First-principles data

## Cu<sub>3</sub>PSe<sub>4</sub> (copper selenophosphate) [I-42m]
r2SCAN+rVV10 results
computed electronic band gap: 0.27 eV
lab value: Cu3PSe4 (Pmn21): band gap 1.35 eV (optical band gap)

## Ga<sub>5</sub>CuSe<sub>8</sub> [P-42m]
HSE06 hybrid DFT results
computed electronic band gap: 1.53 eV